We ran DFT (PBE) on cubic Cu2FeH6 (Fm-3m) (remark: without LO-TO splitting) and found that its highest-frequency Γ mode without LO–TO splitting is 1893 1/cm.

We ran DFT (PBEsol) on rock-salt SnTe (Fm-3m) (remark: without LO-TO splitting) and found that its highest-frequency Γ mode without LO–TO splitting is 31 1/cm. When it is measured, the zone-centre TO phonon is 3.2 meV (rock salt, 4 K).

When Na2ZnHfO4 (C2/m) is calculated with SevenNet-l3i5+D3(BJ) (machine-learned potential) (remark: without LO-TO splitting), the highest-frequency Γ mode without LO–TO splitting is 602 1/cm.

When tetragonal perovskite BaTiO3 (ε_biax = +1.5% in the (100) plane) is calculated with DFT-LDA (remark: without LO-TO splitting), the highest-frequency Γ mode without LO–TO splitting is 521 1/cm. Measurements on unstrained BaTiO3 (P4mm) find a highest zone-centre phonon of 515 cm⁻¹ (single crystal, Raman).

When tetragonal Ba2NbSnSe6 (P4/mmm) is calculated with SevenNet-l3i5 (machine-learned potential) (remark: without LO-TO splitting), the highest-frequency Γ mode without LO–TO splitting is 228 1/cm.

We ran DFT (PBEsol) on tetragonal PbAl2HfO6 (P4/mmm) (remark: without LO-TO splitting) and found that its highest-frequency Γ mode without LO–TO splitting is 857 1/cm.

When orthorhombic BaBiO2Cl (Cmcm) (ε_biax = +2% in the (001) plane) is calculated with r2SCAN+D4 (remark: without LO-TO splitting), the highest-frequency Γ mode without LO–TO splitting is 566 1/cm.

We ran PET-OMat-S (machine-learned potential) on tetragonal SnBi (I-4m2) ((100) plane strained biaxially by +3.6%, remaining dimensions unchanged) (remark: without LO-TO splitting) and found that its highest-frequency Γ mode without LO–TO splitting is 56 1/cm.